Calculated properties

In<sub>4</sub>N<sub>2</sub>PAs (I-4, No. 82), +1.5% biaxial strain in the (001) plane by PET-OMAD-S (machine-learned potential) -> atomic volume 21 Å³/atom
CaRhNiSi<sub>2</sub> (I-4m2, No. 119) by AM05 -> atomic volume 16 Å³/atom
ordered Hf<sub>0.5</sub>Ti<sub>0.5</sub>W<sub>2</sub> (F-43m, No. 216) by HSE06 -> atomic volume 18 Å³/atom
Tl3SbSe3 (R3m) by PBEsol -> atomic volume 29 Å³/atom
Ni3Ga (Pm-3m) by MACE-MPA-0 (machine-learned potential) -> atomic volume 11 Å³/atom
SrPb<sub>3</sub>S<sub>4</sub> (R-3m, No. 166) by r²SCAN+rVV10 -> atomic volume 27 Å³/atom
ordered In<sub>0.5</sub>Ga<sub>0.5</sub>As<sub>0.75</sub>Sb<sub>0.25</sub> (P3m1, No. 156), +0.8% uniaxial strain along [1-100] by r²SCAN+D3(BJ)+SOC -> atomic volume 27 Å³/atom
ordered Mg<sub>0.75</sub>Hg<sub>0.25</sub>S (P-43m, No. 215) by PBEsol+D4 -> atomic volume 23 Å³/atom
TaTiHf<sub>4</sub>Si<sub>4</sub> (P4/m, No. 83) by r²SCAN+D3(BJ) -> atomic volume 17 Å³/atom
AgAlSe<sub>2</sub> (P3m1, No. 156), +1.5% uniaxial strain along [1-100] by MACE-MPA-0 (machine-learned potential) -> atomic volume 22 Å³/atom [measured: unstrained AgAlSe2 (I-42d): volume = 23.83 Å³/atom (diffraction)]
CaCoCu2 (R3m) by HISS -> atomic volume 20 Å³/atom
Nb<sub>3</sub>Au<sub>2</sub> (I4/mmm, No. 139) by BLYP -> atomic volume 19 Å³/atom [measured: volume = 17.34 Å³/atom (diffraction)]
WPt (P4/nmm) by MS-PBEl -> atomic volume 15 Å³/atom
CaO<sub>2</sub> (C2/c, No. 15) by r²SCAN+rVV10 -> atomic volume 12 Å³/atom
ScZrW4 (F-43m), -2.25% biaxial strain in the (111) plane by r²SCAN -> atomic volume 18 Å³/atom
P<sub>2</sub>O<sub>3</sub> (R3m, No. 160) by SevenNet-l3i5+D3(BJ) (machine-learned potential) -> atomic volume 17 Å³/atom [measured: P2O3 (P21/m): volume = 16.60 Å³/atom (diffraction)]
Be<sub>2</sub>Pb<sub>2</sub>BiSb<sub>3</sub> (C2, No. 5) by MACE-MPA-0 (machine-learned potential) -> atomic volume 30 Å³/atom
Ba<sub>2</sub>PdPtH<sub>8</sub> (C2/m, No. 12) by BLYP -> atomic volume 15 Å³/atom
PCl3 (P63), at 1 GPa by HSE06+D3 -> atomic volume 28 Å³/atom
NbNiCu (I4mm, No. 107) by HSE06 -> atomic volume 13 Å³/atom
AgTl<sub>2</sub>GaF<sub>6</sub> (P-3m1, No. 164) by LDA -> atomic volume 17 Å³/atom
Co<sub>2</sub>ZnSn (I4/mmm, No. 139) by MACE-MPA-0 (machine-learned potential) -> atomic volume 13 Å³/atom
Be<sub>2</sub>Al<sub>2</sub>Si<sub>2</sub>P<sub>3</sub>N<sub>3</sub> (P1, No. 1) by PET-OMat-S+D3(BJ) (machine-learned potential) -> atomic volume 12 Å³/atom
KNa<sub>2</sub>BiBr<sub>6</sub> (R3, No. 146) by r²SCAN -> atomic volume 34 Å³/atom